Compound  Symmetry  System  Functional  Remark  Result  expt.
Al3 Cu3 Ni2  #187  -  DFT-LDA  -  density of states within about 0.2 eV of the Fermi level 0.485 states/eV per atom  -
Co1 Mn1 Pd1 Pt1  #47  -  GGA-PBE  not the ground state  formation energy -0.1 eV per atom  -
C3 Sn5  #25  -  GGA-PBE  -  volume 21 Å³ per atom  -
Mo2 S3 Se1  -  two-dimensional crystal, -0.75% uniaxial strain along a shortest lattice vector  r²SCAN  doubtful  hole mass (harmonic mean over directions) 3.038 m_e  -
Heusler FeCo2Ge  Fm-3m  -  RPBE  doubtful  density of states within about 0.2 eV of the Fermi level 0.563 states/eV per atom; spin polarisation near the Fermi level -32.90 %  -
beta-cesium lead iodide  -  +1% biaxial strain in the (001) plane  GGA-PBE  -  volume 52 Å³ per atom  unstrained CsPbI3 (Pnma): volume 44.39 Å³/atom (293 K, diffraction)
In1 N6 Sc5  #12  -  DFT-LDA  -  theoretical smallest direct gap 0.883 eV  -
BiTeI (bismuth telluroiodide)  -  two-dimensional crystal, +2% biaxial strain in its plane  PBE+rVV10L  without LO-TO splitting  highest zone-center phonon 144 cm⁻¹  -
C8 Hf4 W3 Zr1  #8  +2.4% biaxial strain in the (001) plane  SevenNet-0 (machine-learned potential)  -  energy relative to the unstrained cell 12.81 meV/atom; mean in-plane stress, positive in tension 7.283 GPa  -
TiTaCo8Cu2  R3m  -  GGA-PBE  -  magnetic moment 0.5 μB per atom  -
Ge1 O8 Si2 Ti1  #71  +2% biaxial strain in the (100) plane  MACE-MPA-0 (machine-learned potential)  -  energy relative to the unstrained cell 8.939 meV/atom; mean in-plane stress, positive in tension 7.520 GPa  -
Pt1 S2 Se2 Ta1  #12  -  r2SCAN+rVV10  doubtful: it includes the strain energy of another functional's geometry  formation energy -0.6 eV per atom  -
SrZrO3 (strontium zirconate)  #160  -  GGA-PBEsol  doubtful: it includes the strain energy of another functional's geometry  energy relative to the Pm-3m structure -4.10 meV/atom  -
TiSnSSe3  -  sheet  r²SCAN  -  lowest optical phonon at the zone centre (negative if imaginary) 55.59 cm⁻¹  -
Cd2AsBr  P3m1  +0.5% biaxial strain in the (0001) plane  GGA-PBE  without LO-TO splitting  highest zone-center phonon 200 cm⁻¹  -
S1 Se1 Te2 Zn4  #38  at 2 GPa  GGA-PBEsol  -  lattice constant a 4.057 Å; lattice constant b 8.118 Å; lattice constant c 11.40 Å; density 5.553 g/cm³; mean distance to the nearest neighbour 2.419 Å; shortest distance from Te to its first shell of neighbours 2.555 Å  -
Mo2 O12 Te1 W1  #107  -  GGA-PBE  doubtful  electron effective mass 0.54 electron masses  -
Hf1 Ni6 V1  #187  -  MACE-MPA-0 (machine-learned potential)  -  bulk modulus 191 GPa  -
Fe2 Ni1  #12  -0.5% biaxial strain in the (001) plane  MEAM (force field)  -  volume 12 Å³ per atom  -
Ge1 Pt6 Si2  #189  -2% biaxial strain in the (0001) plane  GGA-PBE  -  density of states within about 0.2 eV of the Fermi level 0.237 states/eV per atom; mean in-plane stress, positive in tension -2.449 GPa  -
Nb2 O6 Pb1 Sr1  #123  +2.4% biaxial strain in the (001) plane, other dimensions held  r²SCAN  doubtful  energy relative to the unstrained cell 19.48 meV/atom  -
Al1 In1 Mn1 Ni1  #123  -  GGA-PBE  -  magnetic moment 0.7 μB per atom  -
InGa2Al3P6  Pm  +1.5% biaxial strain in the (010) plane, other dimensions held  GGA-PBEsol  -  hole mass (harmonic mean over directions) 0.296 m_e; energy relative to the unstrained cell 5.551 meV/atom; mean in-plane stress, positive in tension 2.817 GPa  -
S2 Sn1 Zn1  #187  at 0.5 GPa  HSE06@PBE  -  theoretical band gap 1.0 eV  -
Fe2 Mn1 Si1  #225  -  DFT-LDA  not the ground state  magnetic moment 0.7 μB per atom  saturation moment per atom 0.4625 μB (2 K, spontaneous magnetization)
Ba1 Hf1 O6 Sr1 Ti1  #25  -  r²SCAN  -  formation energy -3.5 eV per atom  -
Mn3 N1 Rh1  #221  -  PET-OMat-S (machine-learned potential)  -  volume 12 Å³ per atom  -
Ge1 O4 Sn1  #65  -  rigid-ion Morse (force field)  -  volume 11 Å³ per atom  -
PdBr2  -  sheet  GGA-PBEsol  -  density of states within about 0.2 eV of the Fermi level 1.967 states/eV per atom  -
Ni5 Pd1  #155  no spin  GGA-PBE  -  energy relative to the ferromagnetic start 65.73 meV per Ni atom  -
Sr2FeVO6  P4/mmm  -  PBE+U  -  magnetic moment 0.5 μB per atom  -
Ca1 Fe2 O6 Sr1  #123  -  CHGNet 0.3.0 (machine-learned potential)  without LO-TO splitting  highest zone-center phonon 452 cm⁻¹  -